First-principles data

Cu3NbSeTe3 (#160), P-on-Se substitution (PSe), 1 in 4 | PBEsol | ΔE_sub 1.28 eV
In5SnSb2AsTe (#1) | r2SCAN | ΔH_mix relative to In5SnSb3Te (P1) and In5SnAs3Te (P1) 2.912 meV atom⁻¹
In2TeS (Pmn21) | WC | reciprocal of the direction-averaged inverse hole effective mass 0.410 m₀
Pb2AuI7 (#2), (1 0 0) surface plane, 17.3 Å film | PET-OMAD-S (machine-learned potential) | E_surf 0.11 J/m2
HfZrMoIr (#216), neutral Hf-on-Ir antisite (HfIr), 32-atom cell | r2SCAN | average displacement of first-nearest-neighbor atoms away from the defect site 0.086 Å | maximum atomic displacement in the host lattice 0.090 Å
BaZrO3 (#140) | r2SCAN | calculated widest DOS gap near the Fermi level EF 3.744 eV | calculated occupied-unoccupied gap 3.744 eV; vs expt.: BaZrO3 (Pm-3m): band gap 5.02 eV (powder, diffuse reflectance)
HPbSeBr (C2/m), neutral H interstitial, 24-atom cell | r2SCAN+rVV10 (remark: doubtful) | calculated widest DOS gap near the Fermi level EF 1.313 eV | calculated occupied-unoccupied gap 0.383 eV
Ti2SnO6 (P-31m), (10-10) surface, 13.0 Å film | PBEsol | CBM depth below vacuum 4.92 eV
VMoMnFeAl (#160), (11-20) surface plane, 4.1 Å film | PBEsol | E_surf 2.76 J/m2
Na2Li2IrO4 (#12), (0 0 1) surface plane, 18.0 Å film | PBEsol | E_surf 0.41 J/m2
Zn2CdHgTeSe3 (#8) | PBEsol+D3 (remark: doubtful: it includes the strain energy of another functional's geometry) | ΔH_mix relative to Zn2CdHgSe4 (I-42m) and Zn2CdHgTe4 (I-42m) 9.373 meV atom⁻¹
Fe2Ir2Rh2Pt3 (#8) | PBEsol (remark: not the ground state) | average distance from Ir to its 12 nearest neighbors 2.686 Å | average distance from Rh to its 12 nearest neighbors 2.687 Å
Bi3SbSe2Te4 (Pm) | HSE06+D3 | calculated bandgap energy 0.58 eV
La2O3 (#167), (0001) surface plane, 5.1 Å film | PBEsol | E_surf 0.93 J/m2
Ta2Nb3VN6 (#187), W-on-Nb substitution (W_Nb) (site 2 of 2), 1 in 12 | PET-MAD-S 1.6 (machine-learned potential) | ΔE_sub 2.57 eV
Ti3WRu4 (#166), (11-20) surface plane, 10.8 Å film | r2SCAN | E_surf 2.38 J/m2
La2Pd6SnGe (#12) | PET-MAD-S 1.6 (machine-learned potential) | aggregate shear-wave velocity VS 1.750 km/s | θD from elastic constants 213.0 K
Ir7Cd (#71) | PET-MAD-S 1.6 (machine-learned potential) | average volume per atom 14.7 Å³ per atom
K3NaP2O6F2 (#164), neutral Na-on-K antisite (NaK) (20-fold site), 28-atom cell | vdW-DF-cx | calculated widest DOS gap near the Fermi level EF 4.788 eV | calculated occupied-unoccupied gap 4.788 eV
Pd2NiSb6 (#162), (10-10) surface plane, 22.9 Å film | r2SCAN | calculated bandgap energy 0.00 eV
Rb5CoTeO2 (#123), neutral vacant Rb site (VRb) (13-fold site), 36-atom cell | TASK | total spin moment per cell 9 μB | largest atomic spin magnetic moment 2.147 μB
Ti2Pt3Ni3 (#47), Hf-on-Ti substitution (HfTi), 1 in 8 | HSE06 | ΔE_sub -0.45 eV
Sc2NiAl4Ge2 (#139), (1 0 1) surface plane, 7.8 Å film | HSE06 (remark: doubtful) | average DOS within approximately ±0.2 eV of the Fermi level 0.304 states/eV per atom
TiAu2Al (#123), (1 1 0) surface plane, 8.6 Å film | LDA (remark: doubtful) | average DOS within approximately ±0.2 eV of the Fermi level 0.802 states/eV per atom | spin polarisation in the vicinity of the Fermi level 11.20 %
V5PtC2 (#71) | r2SCAN+rVV10 | average DOS within approximately ±0.4 eV of the Fermi level 0.828 states/eV per atom
ZrTiN (Pmmn), Hf substituting for Zr, 25% Hf | rev-vdW-DF2 | average DOS within approximately ±0.4 eV of the Fermi level 0.697 states/eV per atom
BiAlO3 (#99), Ti-on-Al substitution (TiAl), 1 in 8 | HSE06 | calculated widest DOS gap near the Fermi level EF 2.353 eV | calculated occupied-unoccupied gap 0.384 eV | total spin moment per cell 1 μB | largest atomic spin magnetic moment 0.836 μB
Ag2InBSe4 (I-4), Tl substituting for In, 1 in 4 | r2SCAN | calculated widest DOS gap near the Fermi level EF 0.700 eV | calculated occupied-unoccupied gap 0.700 eV
MgRu2Ge2 (#139), Pb-on-Mg substitution (PbMg), 1 in 5 | r2SCAN+rVV10 | average DOS within approximately ±0.4 eV of the Fermi level 0.368 states/eV per atom
Y2Co4GaGe3 (#115) | r2SCAN+rVV10 | average DOS within approximately ±0.4 eV of the Fermi level 0.723 states/eV per atom
Ca2IrZn6 (#164) | MACE-MPA-0 (machine-learned potential) | ΔEf -0.30 eV per atom
MgCdZn2Te4 (#160), (11-20) surface plane, 4.4 Å film | r2SCAN | valence band maximum below the vacuum level 5.78 eV